DFT-r2SCAN gives Ba2MnMoO6 (P4/mmm) a mean density of states in a window of roughly ±0.2 eV centred on E<sub>F</sub> of 0.223 states/eV per atom and a maximum local spin moment of 3.682 μB. Measurements on Ba2MnMoO6 (Fm-3m) find an ordered moment of 3.87 μB (for Mn, 1.5 K, neutron powder diffraction).
DFT-r2SCAN predicts that W<sub>3</sub>CrO<sub>12</sub> (Cm) (under biaxial strain of +1% in the (001) plane) has an atomic volume of 14 Å³ per atom.
rev-vdW-DF2 predicts that Sb<sub>4</sub>Te<sub>3</sub> (R-3m) ([0001] axis strained uniaxially by +2.4%) has an E<sub>strained</sub> − E<sub>unstrained</sub> of 1.673 meV per atom and a uniaxial stress (+ tensile, − compressive) of 0.681 GPa.
rVV10 predicts that PdNb<sub>2</sub>S<sub>6</sub> (C2/m) (under biaxial strain of -1.2% in the (010) plane) has a mean density of states in a window of roughly ±0.2 eV centred on E<sub>F</sub> of 0.164 states/eV per atom, an E<sub>strained</sub> − E<sub>unstrained</sub> of 2.154 meV per atom and a mean biaxial stress (tension positive) of -1.499 GPa.
MN15-L gives SnTeSe (P-3m1) a mean density of states in a window of roughly ±0.4 eV centred on E<sub>F</sub> of 0.384 states/eV per atom.
DFT-HSE06 predicts that Mg<sub>2</sub>LaZnAs<sub>3</sub> (P6<sub>3</sub>/mmc) has a calculated direct band gap of 1.657 eV and a harmonic mean of the directional hole effective masses of 0.229 m0.
DFT-HSE06 predicts that NiAs-type niobium monosulfide (P6<sub>3</sub>/mmc) has a mean density of states in a window of roughly ±0.2 eV centred on E<sub>F</sub> of 0.531 states/eV per atom and a mean magnitude of the group velocity on the Fermi surface of 6.711 10⁵ m/s.
DFT-r2SCAN gives La<sub>4</sub>RhAg<sub>2</sub>In (R-3m) (under biaxial strain of +3% in the (0001) plane) a mean density of states in a window of roughly ±0.2 eV centred on E<sub>F</sub> of 0.772 states/eV per atom, an E<sub>strained</sub> − E<sub>unstrained</sub> of 13.30 meV per atom and a mean biaxial stress (tension positive) of 2.517 GPa.